[PBE] barium calcium tungstate (Ba₂CaWO₆) (I4/m), (110) plane strained biaxially by +2.4%, remaining dimensions unchanged: strain energy = 14.44 meV per atom, average of the two in-plane principal stresses (tension taken as positive) = 5.941 GPa
[r²SCAN+rVV10] ordered W₀.₅Mo₀.₅S₂ (Pmma) (remark: doubtful: it includes the strain energy of another functional's geometry): formation energy from the elements = -1.02 eV/atom
[PBE+D2] aluminum nitride (AlN) (Fm3̄m), (111) biaxial strain, ε = +0.8%: strain energy = 2.226 meV per atom, average of the two in-plane principal stresses (tension taken as positive) = 5.433 GPa
[r2SCAN] nickel stannate (NiSnO₃) (R3c): electron effective mass = 0.29 mₑ
[LDA] CdSSeZn (P3m1), +3.6% uniaxial deformation along [0001]: mean atomic volume = 23.2 Å³ per atom
[PBEsol] FeNaO₈S₂ (C2/m): theoretical density = 3.007 g/cm3, mean nearest-neighbour (NN) spacing = 1.592 angstrom, a-axis length = 8.060 angstrom, lattice parameter b = 5.200 angstrom, c = 7.141 angstrom, interaxial angle β in the conventional cell = 91.19 deg; vs experimental value: a = 8.02, b = 5.14, c = 7.18 Å (on the paper's own axes)
[SCAN] body-centered tetragonal zinc(II) oxide: computed min. direct gap = 1.064 eV; vs experimental value: ZnO (wurtzite, P63mc): band gap 3.37 eV (bulk)
[PBE+D3(BJ)] bismuth monotelluride (BiTe) (P3̄m1), (0001) biaxial strain, ε = -1%: strain energy = 1.491 meV per atom, average of the two in-plane principal stresses (tension taken as positive) = -0.657 GPa
[PBEsol] skutterudite nickel triphosphide: N(E) within ~0.4 eV of E_F = 0.414 states/eV per atom
[HSE06] Ag₂AsIPb (P3m1): computed band-gap energy = 0.82 eV
[r2SCAN] vacancy-ordered double perovskite Rb2ZrCl6 (Fm-3m): G_Hill = 7.87 GPa, aggregate Young's modulus Y (VRH) = 20.00 GPa, C11 = 22.28 GPa, C12 = 10.69 GPa, C44 = 9.66 GPa
[PET-OMat-S (machine-learned potential)] LMP (LiMnPO₄) (Pnma), (001) biaxial strain, ε = +2.4%: mean atomic volume = 11.5 Å³ per atom; vs experimental value: unstrained LiMnPO4 (Pnma): volume 10.81 Å³/atom (diffraction)
[PBE] AlCoO₃ (R3̄), under an applied pressure of 6 GPa: electron effective mass = 1.78 mₑ
[MACE-MPA-0 (machine-learned potential)] ordered Cd₀.₂₅Zn₀.₇₅S (P3m1): mean atomic volume = 21.6 Å³ per atom
[PBE] ordered Zr₀.₅Ti₀.₅O₂ (Pmmm), +2% uniaxial deformation along [001]: mean atomic volume = 12.1 Å³ per atom
[PET-OMat-S (machine-learned potential)] zircon-type lutetium orthovanadate, +4.5% uniaxial deformation along [001] (remark: without LO-TO splitting): top zone-centre optical mode = 868 cm⁻¹; vs experimental value: unstrained LuVO4 (I41/amd): highest zone-centre phonon 900 cm⁻¹ (single crystal, polarized micro-Raman spectroscopy)
[r2SCAN] aluminum diboride (AlB₂) (P6/mmm): mean atomic volume = 8.4 Å³ per atom
[GW (G₀W₀@PBE)] cubic perovskite STO, initial space group: Pm-3m: computed band-gap energy = 3.30 eV; vs experimental value: band gap 3.3 eV (cubic perovskite, indirect, approximate)
[GFN1-xTB (tight binding)] AgCuHgI₄ (P222), (100) biaxial strain, ε = +0.8%: mean atomic volume = 36.6 Å³ per atom
[PBE+SOC] Pb₂SSe₃Zn₂ (Pm) (remark: doubtful: it includes the strain energy of another functional's geometry): formation energy from the elements = -0.45 eV/atom
[PET-OMat-S (machine-learned potential)] TiPdNi2Si4 (Pm), -3% biaxial strain in the (001) plane, other dimensions held: strain energy = 25.90 meV per atom, average of the two in-plane principal stresses (tension taken as positive) = -10.59 GPa
[PBE+U] CaO₇Si₂V (Cmcm): mean atomic volume = 12.3 Å³ per atom
[r2SCAN] Sb2V2P3Cl3 (Pmm2), at 2 GPa: computed band-gap energy = 0.00 eV
[PBE] SnZn4S5 (R3m): directional harmonic mean hole mass ⟨1/m_h*⟩⁻¹ = 1.011 mₑ